DFT results

Formula	Symmetry	System	experimental value	Functional	Remark	Result
TaCa7Si4O17F	Pc, no. 7	-	-	DFT-r2SCAN	-	net magnetic moment μ 0.00 μB per atom
ZrHfO4	P-1, no. 2	-	-	DFT-r2SCAN	-	atomic volume 11.6 Å^3/atom
Co6ZrY	R3m, no. 160	-	-	DFT-r2SCAN	-	ΔHf -0.13 eV per atom
Tl4ZnCs	Cmcm, no. 63	-	-	DFT-r2SCAN	-	ΔHf -0.01 eV per atom
BaBiO4B	Pnma, no. 62	-	-	DFT-r2SCAN	-	electronic contribution to the dielectric constant from r2SCAN 3.83
antiperovskite AlNd3C	-	-	-	DFT-r2SCAN	4f moments left out	net magnetic moment μ 0.00 μB per atom
AlSr2O4	I4/mmm, no. 139	-	-	DFT-r2SCAN	with most of the surface rearranged	elongation of the equilibrium crystal shape 1; particle flatness (Wulff model) 1.28; Wulff area fraction of the main facet family 35 %; mean surface energy of the equilibrium morphology 0.878 J/m^2; ΔEf (5 nm particle) -2.821 eV per atom; degree of sphericity of the equilibrium crystal habit 0.91
MoTi3C3	Cmcm, no. 63	dilute Si impurity	-	DFT-r2SCAN	-	solution energy of Si on the C site 2.57 eV; heat of solution of silicon on the carbon sublattice at the solubility limit 3.89 eV; misfit volume of substitutional silicon on the carbon sublattice 12.2 Å³
Y3BiS6	P21/m	-	-	an optimally tuned hybrid (PBE-based)	-	tuned short-range Fock exchange fraction α 27.4 %; spatial spread of the Wannier orbital on which the hybrid functional is tuned 2.44 Å²
cubic MoBaO3	-	(110) surface plane	-	r2SCAN+rVV10	-	surface energy 1.65 J/m^2
WScSi	P-62m, no. 189	-	-	DFT-r2SCAN	-	compression modulus 157 GPa
SrAg2In3	P6/mmm	-	-	DFT-r2SCAN	-	ΔHf -0.32 eV per atom
Sc3ZrO	Cm	-	-	r2SCAN+rVV10	-	shear modulus 50 GPa; Young's modulus E 126 GPa
Nd5Sb4Te	I4/m	-	-	r2SCAN+rVV10	4f moments left out	net magnetic moment μ 0.00 μB per atom
InGeO2	R-3m, no. 166	-	-	DFT-r2SCAN	-	atomic volume 14.6 Å^3/atom
rhombohedral BaCeO3	R-3c	-	BaCeO3 (Pnma): formation enthalpy = -1690 kJ/mol (298.15 K, solution calorimetry in HCl + KI)	DFT-r2SCAN	-	ΔHf -3.42 eV per atom
SnIn2ZnP4	I-42m, no. 121	-	-	G₀W₀@r2SCAN	-	calculated Eg^G₀W₀ 1.53 eV
PbTe3	P4/mmm, no. 123	-	-	DFT-r2SCAN	-	ΔHf -0.19 eV per atom
Co6FeMn	Amm2, no. 38	B interstitial defect	-	DFT-r2SCAN	-	binding energy of a single interstitial B atom -1.18 eV; partial atomic volume of a single added B atom 8.3 Å³; B-induced change in net cell magnetic moment (one atom added) -0.97 Bohr magnetons
Sc6Mg2O	Fm-3m	(111) surface	-	the study of a molecule's splitting in DFT (r2SCAN, on a path from the gas that only a learned potential relaxed)	on (111)	r²SCAN barrier height Eb for dissociative chemisorption of gaseous H2 0 eV
Ni4Ge3Si	P21/m, no. 11	(10-2) surface plane, spin polarization neglected	-	DFT-r2SCAN	-	surface energy 1.56 J/m^2
Cu3IrMg2	R-3m, no. 166	-	-	DFT-r2SCAN	-	density 8.26 g cm⁻³; ΔE vs. competing phases -18 meV/atom; cohesion energy 3.92 eV per atom; total density of states (TDOS) at EF 0.42 per eV per atom
B2 CoFe	Pm-3m, no. 221	(110) surface plane	-	DFT-r2SCAN	-	r²SCAN ΔE_ads(H) -0.66 eV; r²SCAN ΔE_ads(S) -2.46 eV; difference in adsorption energies (H minus S) at the r²SCAN level 1.79 eV
InHf2C MAX phase	-	-	-	DFT-r2SCAN	-	net magnetic moment μ 0.00 μB per atom